Ca4Mn3Zn in Pmm2, at 4.5 GPa by LDA => average DOS within approximately ±0.2 eV of the Fermi level 1.059 states/eV per atom, spin polarization near the Fermi level -45.07 %, largest local magnetic moment (spin contribution) 3.542 μB
KTlI2 in No. 166, at 8 GPa by GGA-PBEsol => m_h* (harmonic average over directions) 0.482 m0
Sb2S3 in R-3c, at 0.5 GPa by LDA (remark: doubtful) => average electron effective mass 0.29 m0
Zr6RuSi2 in P-62m, on the lattice of Zr6RuGa2 by OFR2 => average DOS within approximately ±0.2 eV of the Fermi level 0.995 states/eV per atom
Cu5Hg in No. 65 by GGA-PBEsol (remark: without LO-TO splitting) => highest Γ-point phonon frequency 220 cm^-1
Cu2HgSiO4 in No. 31, -1.5% uniaxial strain along [010] by MACE-MPA-0 (machine-learned potential) => cell volume per atom 12.6 A^3/atom
Fe2NiZnC in P4/mmm, spins up-up-down by r²SCAN => magnetic moment 0.34 Bohr magnetons per atom
WZ InP, -0.8% biaxial strain in the (10-10) plane by GGA-PBEsol => cell volume per atom 25.1 A^3/atom [expt.: unstrained InP (F-43m): volume = 25.27 Å³/atom (diffraction)]
Pd3ZnO6 in No. 65, -0.5% uniaxial strain along [010] by HSE06 => a 7.106 Å, cell parameter along the b axis 9.836 Å, cell parameter along the c axis 3.094 Å, ρ_calc 7.382 g/cc, mean NN distance 1.986 Å, shortest center-to-vertex distance in the O coordination polyhedron 1.943 Å
BaTaCoO6 in P312, on the lattice of BaTaRhO6 by LDA => average DOS within approximately ±0.2 eV of the Fermi level 0.473 states/eV per atom, spin polarization near the Fermi level -99.39 %, largest local magnetic moment (spin contribution) 1.275 μB
FePt3Zn2 in No. 123 by r²SCAN => a 3.158 Å, cell parameter along the c axis 8.541 Å, ρ_calc 15.05 g/cc, mean NN distance 2.643 Å
Ru4Rh3Co in No. 6, -0.8% biaxial strain in the (001) plane by PBEsol+DMFT => largest paramagnetic-state d-shell local moment at long times 0.646 μB, maximum instantaneous local moment of a d shell 1.632 μB, m*/m_band 1.406
Ga in No. 166, -2.25% biaxial strain in the (0001) plane by BEEF-vdW => cell volume per atom 22.7 A^3/atom [expt.: unstrained Ga (Cmcm): volume = 18.63 Å³/atom (220 K, diffraction)]
VAu6Cu in No. 123 by GGA-PBEsol => average DOS within approximately ±0.4 eV of the Fermi level 0.726 states/eV per atom, largest local magnetic moment (spin contribution) 2.280 μB
In5BP6 in No. 12, at 20 GPa by GGA-PBEsol => longest center-to-vertex distance in the In coordination polyhedron 2.652 Å, relative change in volume ΔV/V_0 -16.85 %
HfOI2 in No. 160, at 1.5 GPa by r2SCAN+D3(BJ) => median of the optical transition energies 5.310 eV